First-principles data

BaHf$_3$O$_6$ (space group #155) | SevenNet-l3i5 (machine-learned potential) (remark: doubtful: it relaxed to a cell whose proportions differ from the given one's by over 8%) | E$_f$ -2.94 eV atom⁻¹
gamma-TiCu (space group P4/nmm), -0.75% uniaxial strain along [110] | r2SCAN meta-GGA | average volume per atom 14.1 A^3/atom; vs measured: unstrained TiCu (P4/nmm): volume = 14.22 Å³/atom (diffraction)